Sr2CaIrO6 [P21/c]
functional: r2SCAN meta-GGA
volume: 13.8 Å³/atom

Ti2NbOs2Au2 [I4/mmm]
functional: r2SCAN meta-GGA
volume: 15.9 Å³/atom

TaSiP [P4/nmm]
functional: r2SCAN meta-GGA
volume: 15.1 Å³/atom

Pd5Te [C2/m]
functional: r2SCAN meta-GGA
volume: 16.0 Å³/atom

Mn3O3(AsO4) [Cm]
functional: r2SCAN meta-GGA
volume: 11.9 Å³/atom

Ta6V13WS38 [P-3]
functional: r2SCAN meta-GGA
volume: 19.2 Å³/atom

BiNb18Sb10HTe31 [Cm], no spin
functional: r²SCAN+rVV10
volume: 23.7 Å³/atom

Rh2Bi3I2 [R-3m]
functional: r²SCAN+D4
volume: 28.2 Å³/atom

Ca2Hf3S8 [Pbam]
functional: r2SCAN meta-GGA
volume: 24.7 Å³/atom

NaPb8Sn18HTe27 [Cm], non-spin-polarized
functional: r2SCAN meta-GGA
volume: 33.2 Å³/atom

BaSrCa5Bi2SiO6 [Fmm2]
functional: r2SCAN meta-GGA
volume: 20.8 Å³/atom

PbO2 [P2/m]
functional: r2SCAN meta-GGA
volume: 15.7 Å³/atom
observed: PbO2 (P42/mnm): volume = 13.88 Å³/atom (diffraction)

IrSbP [Pbca]
functional: r²SCAN+rVV10
volume: 18.3 Å³/atom

CsCu2NbSe2S2 [Ama2]
functional: r²SCAN+rVV10
volume: 25.7 Å³/atom

AuAl [Pnma]
functional: DFT-LDA
volume: 16.6 Å³/atom

Y8HfN11 [Cmm2]
functional: r2SCAN meta-GGA
volume: 14.5 Å³/atom

Bi2CuO4 [P42/mbc]
functional: r2SCAN meta-GGA
volume: 16.8 Å³/atom
observed: Bi2CuO4 (P4/ncc): volume = 15.03 Å³/atom (290 K, diffraction)

AlTi6O3 [P63/mmc]
functional: r2SCAN meta-GGA
volume: 12.4 Å³/atom

In2SnO5 [Pnma]
functional: r2SCAN meta-GGA
volume: 12.6 Å³/atom

Ti4Nb3Pt5B15 [P3m1]
functional: r2SCAN meta-GGA
volume: 10.2 Å³/atom

Ta3Au2C2 [P-3m1]
functional: r2SCAN meta-GGA
volume: 14.2 Å³/atom

AuCu3-type LuPd3
functional: r²SCAN+rVV10
volume: 16.4 Å³/atom
observed: volume = 16.35 Å³/atom (diffraction)

SiC [P3m1]
functional: r2SCAN meta-GGA
volume: 10.5 Å³/atom
observed: SiC (51-layer polytype, R3m): volume = 10.34 Å³/atom (diffraction)

LaCu3Al4O12 [Im-3]
functional: r2SCAN meta-GGA
volume: 9.2 Å³/atom

Sr9Lu2Bi2Se9 [C2/m]
functional: r2SCAN meta-GGA
volume: 30.7 Å³/atom

Ti19Ge4N16 [R-3m]
functional: DFT (PBEsol)
volume: 10.5 Å³/atom

MnRh2ZnSb [P4/nmm]
functional: DFT (PBEsol)
volume: 15.6 Å³/atom

Hf13C8P3S3 [P3m1]
functional: r2SCAN meta-GGA
volume: 15.1 Å³/atom

Sc9Sb3N8 [P3m1]
functional: r2SCAN meta-GGA
volume: 15.8 Å³/atom

RhAgCdSi [F-43m]
functional: r2SCAN meta-GGA
volume: 15.7 Å³/atom

MoPd2 [P63/mmc]
functional: r2SCAN meta-GGA
volume: 15.1 Å³/atom

Mg8ThSi7F48 [R-3]
functional: r2SCAN meta-GGA
volume: 11.7 Å³/atom